Simulation summary

Calculations on CuIn2 in P-3m1 with DFT-r2SCAN yield a volume of 20.5 Å³/atom.

Calculations on CuZn3O4 in C2/m (-1.5% biaxial strain in the (001) plane, other dimensions held) with DFT-r2SCAN yield a theoretical band gap of 0.72 eV.

Calculations on Sn2PbSi in R3m (-1% uniaxial strain along [0001]) with DFT-r2SCAN yield a density of states within about 0.2 eV of the Fermi level of 0.086 states/eV per atom, an energy relative to the unstrained cell of 0.842 meV/atom and a uniaxial stress, positive in tension of -0.803 GPa.

With DFT-PBEsol, we obtain for B3V3N8 in No. 174 (-4.5% uniaxial deformation along [1-100], cell otherwise fixed) a density of states within about 0.4 eV of the Fermi level of 0.164 states/eV per atom, an energy relative to the unstrained cell of 20.95 meV/atom and a uniaxial stress, positive in tension of -15.09 GPa.

With DFT-PBE, we obtain for CuZr in No. 8 ((100) biaxial strain, ε = +1%) a volume of 17.7 Å³/atom.

With DFT-PBEsol, we obtain for TaNb3Mo2C3 in P3m1 a density of states within about 0.2 eV of the Fermi level of 0.405 states/eV per atom.

Calculations on Ta2B (ditantalum boride) in No. 164 with MACE-MPA-0 (machine-learned potential) yield a volume of 14.6 Å³/atom. Experiment gives Ta2B (I4/mcm) a volume of 13.56 Å³/atom (diffraction).

Calculations on NbHfO4 in No. 65 with DFT-PBE yield a theoretical band gap of 0.00 eV.

With WC, we obtain for LiBeBi in No. 129 a hole mass (harmonic mean over directions) of 0.145 m_e.

Calculations on VTaSi4 in No. 38 with PET-OMAD-S (machine-learned potential) (remark: without LO-TO splitting) yield a highest zone-center phonon frequency of 446 cm-1.

Calculations on In2Ga3AlN6 in No. 156 ((11-20) biaxial strain, ε = +1.6%) with PET-MAD-S 1.6 (machine-learned potential) yield a volume of 12.8 Å³/atom.

With SCAN, we obtain for westerveldite (iron arsenide) ((001) biaxial strain, ε = +3%) a largest spin moment on one atom of 1.802 μB. Experimentally, unstrained FeAs (orthorhombic MnP-type, Pnma) has an ordered moment of 0.5 μB (powder, for Fe, 12 K, neutron diffraction).

With MACE-MPA-0 (machine-learned potential), we obtain for theta-Ni2Si in P63/mmc a volume of 11.0 Å³/atom. Experimentally, it has a volume of 10.22 Å³/atom (diffraction).

With PW91, we obtain for a sheet of Zn2NCl (remark: doubtful) an electron affinity of 3.54 eV.

With MS2, we obtain for BaZn2CTe in P3m1 (remark: doubtful: it includes the strain energy of another functional's geometry) a formation energy of 0.00 eV/atom.

With DFT-HSE06, we obtain for WS3 (tungsten trisulfide) in No. 113 a theoretical band gap of 1.39 eV.